* Li9Ca2AlNF13 (I4/mmm): r2SCAN ρ 2.95 g/cc, decomposition energy (negative if stable) 58 meV per atom, E_coh 4.71 eV atom⁻¹
* TiZr2O6 (P212121, orthorhombic): r2SCAN volume per atom 11.4 Å^3/atom
* V2Mg4CuO10 (C2, monoclinic): r²SCANh volume per atom 10.5 Å^3/atom
* NiW2Ti (P4/mmm, tetragonal): r2SCAN total magnetic moment per atom 0.00 μ_B/atom
* SnInLiP2S (Pca21, orthorhombic), gap: HSE06, wavelength: 589, thickness: 500: an independent-particle absorption spectrum (r²SCAN, shifted to HSE06's gap) calculated energy of the absorption threshold above the fundamental gap 0.08 eV, RI at 589 nm 3.06, optical birefringence at 589 nm 0.064
* V2OS3 (P-1, triclinic): r²SCAN+rVV10 volume per atom 16.3 Å^3/atom
* Fe5B2S (I4/mcm, tetragonal): r2SCAN bulk modulus K 169 GPa
* Zn2Co3Mg (P6/mmm, hexagonal): r2SCAN ρ 6.61 g/cc, decomposition energy (negative if stable) 159 meV per atom, E_coh 3.06 eV atom⁻¹, density of states at the Fermi energy 0.55 per eV per atom
* SnCrCuSe4 (Imma, orthorhombic): r2SCAN total magnetic moment per atom 0.00 μ_B/atom
* GaTiFe2 (Fm-3m, cubic): r²SCAN+rVV10 formation enthalpy -0.20 eV atom⁻¹
* Heusler GaFeNi2(331) surface: r2SCAN electron work function 4.41 eV
* Zn2Ba3O5 (Fmm2, orthorhombic): r2SCAN ρ 5.84 g/cc, decomposition energy (negative if stable) 24 meV per atom, E_coh 4.68 eV atom⁻¹
* NiMnTe3 (Cm): r²SCAN+rVV10 maximum atomic magnetic moment μ_max 3.87 Bohr magnetons, magnetization 0.00 T, abs((N_↑ − N_↓)/(N_↑ + N_↓)) at E_F 0.00 %, energy by which FM order is favored over the best competing order -9 meV per magnetic atom
* Ta6MnPb5LiS13 (R3m, rhombohedral): r2SCAN calculated band gap 0.00 eV
* VTiO3 (R-3, rhombohedral): r²SCAN+U calculated lowest direct bandgap 1.24 eV
* Ag2Se (P-3m1): r²SCAN+D4 volume per atom 21.0 Å^3/atom; vs lab value: Ag2Se (P212121): volume 19.80 Å³/atom (diffraction)
* CdBr2 (I41/amd), no spin: r²SCAN+rVV10 bulk modulus K 22 GPa
* Ru2Nb2O5 (P21/m): r2SCAN total magnetic moment per atom 0.00 μ_B/atom
* MnThSiH (P4/nmm, tetragonal), double counting: fixed, bands: pbesol, kelvin: 600: PBEsol+DMFT at 600 K with a fixed double counting magnetic-ion PDOS normalized to the total DOS at the poorer DMFT gap edge (0 when the gap is absent or determined by a wide band) 0.00 %
* V3Se5 (P-1, triclinic): r²SCAN+rVV10 ρ 5.67 g/cc, decomposition energy (negative if stable) 6 meV per atom, E_coh 4.50 eV atom⁻¹, density of states at the Fermi energy 0.10 per eV per atom
* MoBi2O5 (P1, triclinic): r²SCAN+rVV10 volume per atom 15.2 Å^3/atom
* TcRePb2O6(010) surface (Imma, orthorhombic): r2SCAN E_surf 0.91 J/m²
* Fe3Si4O12 (P-1): r²SCAN+U bulk modulus K 64 GPa
* Ni2Y2S5 (Cmc21, orthorhombic): PET-OMat, harmonic, on a structure that the potential relaxed and DFT didn't minimum optical mode frequency at Γ from a machine-learning force field (MLFF, imaginary modes negative) 64 cm^-1, MLIP highest zone-center phonon frequency without the non-analytical correction 328 cm^-1, lowest phonon frequency at cell-doubling wavevectors from a machine-learning potential (negative if imaginary) 40 cm^-1, most negative phonon frequency (MLIP, 0 if no imaginary modes) 0 cm^-1, highest phonon wavenumber calculated with a machine-learning force field 332 cm^-1, ⟨ω_ph⟩ (ML potential) 193 cm^-1